Computed values

Crystal; Space group; Case; Functional; Remark; Result; observed
SnSeTe; P-3m1; on the lattice of PtSeTe; optB88-vdW; -; density of states within about 0.2 eV of the Fermi level 0.449 states/eV per atom; -
lead fluoride; Fm-3m; -; DFT (r2SCAN); -; volume 17 Å³ per atom; volume 17.38 Å³/atom (diffraction)
InAgLaSr; F-43m; -; hybrid DFT (HSE06); without LO-TO splitting; top optical phonon 122 cm⁻¹; -
ordered In0.2Ga0.8Bi; I-4m2; -; DFT-PBEsol; without LO-TO splitting; top optical phonon 184 cm⁻¹; -